Within PBEsol, CuAu-ordered AgInSe2 (space group P-4m2, No. 115) (+1.5% biaxial strain parallel to (110)) is found to have a total energy per atom referenced to zero strain of 1.274 meV per atom and a half-trace of the in-plane stress tensor (compression negative) of 0.558 GPa. Within PBE, tetragonal Ba2SrHf3O9 (space group P4/mmm, No. 123) is found to have a volume of 14.7 Å³/atom. cubic InCd3 (space group Pm-3m, No. 221) was studied in PBE, where its second-order elastic constant C44 equals 1.89 GPa and its νH equals 0.444. A two-dimensional (2D) nanosheet of ordered W0.75Mo0.25S2 (uniaxial ΔL/L0 = +1% along the in-plane direction orthogonal to a shortest lattice vector) was studied in PBEsol, where its total energy per atom referenced to zero strain equals 1.148 meV per atom and its uniaxial stress (tension positive) equals 1.402 N/m. Within LDA, orthorhombic HfSi2O6 (space group C222, No. 21) is found to have a unit cell dimension a of 5.155 Å, a lattice constant b of 9.771 Å, a unit cell dimension c of 5.954 Å, a crystal density of 3.661 g/cc, a mean nearest-neighbour (NN) spacing of 1.648 Å and a minimum distance from Hf to its nearest neighbors of 1.917 Å. Within SevenNet-l3i5 (machine-learned potential), tetragonal Sr2RuSnO6 (space group I4/m, No. 87) (remark: not the ground state) is found to have a ΔHf of -1.95 eV per atom. A two-dimensional (2D) nanosheet of WTe2 (biaxial strain ε∥ = +0.8%) was studied in CHGNet 0.3.0 (machine-learned potential), where its total energy per atom referenced to zero strain equals 0.827 meV per atom and its mean normal membrane stress (tension positive) equals 0.408 N/m. Within PBE, hcp Ir (space group P63/mmc) is found to have a second-order elastic constant C13 of 235.8 GPa, a second-order elastic constant C33 of 623.4 GPa and a second-order elastic constant C44 of 101.5 GPa. trigonal ZrWHfC3 (space group P3m1, No. 156) was studied in PBEsol, where its ΔHf equals -0.67 eV per atom. Within PET-OMat-S (machine-learned potential), rhombohedral ordered Sc0.6Al0.4N (space group R-3m, No. 166) (-1.5% biaxial strain parallel to (0001)) is found to have a total energy per atom referenced to zero strain of 7.803 meV per atom and a half-trace of the in-plane stress tensor (compression negative) of -8.310 GPa. Within Stillinger-Weber (force field), monoclinic Cd5ZnSSe5 (space group Pm, No. 6) (+3.6% uniaxial strain parallel to [010]) is found to have a volume of 26.7 Å³/atom. Within r²SCAN, monoclinic ordered Sc0.125In0.5Al0.375N (space group Pm, No. 6) is found to have a crystal density of 5.384 g/cc, a mean nearest-neighbour (NN) spacing of 1.987 Å, a unit cell dimension a of 5.836 Å, a lattice constant b of 3.362 Å, a unit cell dimension c of 10.96 Å and a conventional unit-cell parameter β of 90.21 degrees. Within PBE+D3(BJ), Mo4Se7Te (space group Pm) (+3% biaxial strain in the (001) plane) is found to have a longest Se–X distance (X = first-shell neighbor) of 2.555 Å and a strain perpendicular to the (001) plane of -1.231 %. When Cu2ZnSnS4 (I-4) is measured, the formation enthalpy is -467.6 kJ/mol. Within RPBE, Cu2ZnSnS4 (space group I-4) (remark: doubtful: it includes the strain energy of another functional's geometry) is found to have a ΔHf of -0.38 eV per atom. Within PBEsol, orthorhombic ordered SnZr0.5Hf0.5O3 (space group Pmm2, No. 25) is found to have an electron effective mass m* of 0.33 m0. Within PET-OMat-S (machine-learned potential), tetragonal Ba2TiSnO6 (space group P4/mmm, No. 123) (+4.5% uniaxial strain parallel to [110]) is found to have a total energy per atom referenced to zero strain of 19.34 meV per atom and a uniaxial stress σ (positive in tension) of 9.704 GPa.